Calculated properties

formula  space group  system  method  atomic volume [Å³/atom]  experimental value
InAl3As4  Pmm2, No. 25  -  r2SCAN  24.1  -
Ba4Zn2Sb3P  Cm  -  r2SCAN+rVV10  33.7  -
NaAsSe2  R-3m  -  vdW-DF-cx  23.7  NaAsSe2 (Pc): volume = 25.47 Å³/atom (100 K, diffraction)
SrMnGe  P4/nmm  -2% uniaxial strain along [001]  PBEsol  23.4  unstrained SrMnGe (P4/nmm): volume = 24.26 Å³/atom (diffraction)
YSc3In2N6  P3m1, No. 156  -  SOGGA  12.1  -
Cs4Au3Ag  Pmm2, No. 25  -  HISS  43.0  -
BaZn2P2  I4/mmm  -  PBEsol  20.4  volume = 21.37 Å³/atom (diffraction)
Na2TaBiO6  R3, No. 146  pressurized to 8 GPa  r2SCAN  11.8  -
Ta6Zn2GaAl3  C2, No. 5  -  HISS  16.2  -
D022 NbNi3  -  uniaxial strain ∥ [001]: -1%  MS-PBEl  12.0  unstrained NbNi3 (I4/mmm): volume = 12.14 Å³/atom (diffraction)
CrSi2  Fddd  -  HSEsol  11.2  CrSi2 (P6422): volume = 12.02 Å³/atom (diffraction)
nickel stannate  R-3, No. 148  uniaxial strain ∥ [11-20]: -1.5%  PBEsol  11.0  -
BaRh2Cd  R-3m, No. 166  -  r2SCAN  25.5  -
NaBaSrO6I  R3, No. 146  -  r2SCAN  17.9  -
Au2ZnSnSeTe3  Cm, No. 8  -  r2SCAN  30.1  -
B19 VPt  Pmma, No. 51  -  r2SCAN  14.0  VPt (P4/mmm): volume = 14.08 Å³/atom (diffraction)
Cr3Pd2  Fmmm, No. 69  -  HISS  12.7  -
MgCd2S2Se  Imm2  at 2 GPa  r2SCAN+rVV10  24.5  -
CsRb2KH4  Cmmm, No. 65  -  r2SCAN  27.2  -
niobium monosulfide  P-6m2, No. 187  (10-10) plane strained biaxially by +2%  r2SCAN+rVV10  15.9  unstrained NbS (P-6m2): volume = 15.55 Å³/atom (diffraction)
YNaSe2  P-3m1  -  PET-OMat-S+D3(BJ) (machine-learned potential)  25.1  -
thortveitite-type scandium pyrogermanate  -  (100) plane strained biaxially by -0.75%  PBEsol  12.3  -
IrSbP  P2_1/c, No. 14  -  PBEsol  18.4  -
Y2RuZn2  I4/mmm, No. 139  -  BEEF-vdW  20.6  -